Simulation summary

[HSE] ZnBeSi2N4 in Pc: calculated band-gap energy = 6.04 eV
[HSE] NaO8Pd6Y in Pm-3, No. 200: calculated band-gap energy = 0.46 eV
[r²SCAN] Cr3GaN in P-4m2, No. 115: calculated band-gap energy = 0.00 eV
[HSE] M-GdNbO4: calculated band-gap energy = 5.25 eV [lab value: band gap 4.93 eV (monoclinic fergusonite, powder, UV-vis diffuse reflectance)]
[HSE] MnO12Sb4 in P1, No. 1: calculated band-gap energy = 3.08 eV
[HSE] K6MnS4 in P63mc, No. 186: calculated band-gap energy = 2.71 eV
[DD-r2SCANH] S in Pbcn, No. 60: calculated band-gap energy = 4.02 eV [lab value: S (native sulfur, Fddd): band gap 2.6 eV (approximate)]
[HSE] KLiTe in P4/nmm, No. 129: calculated band-gap energy = 3.28 eV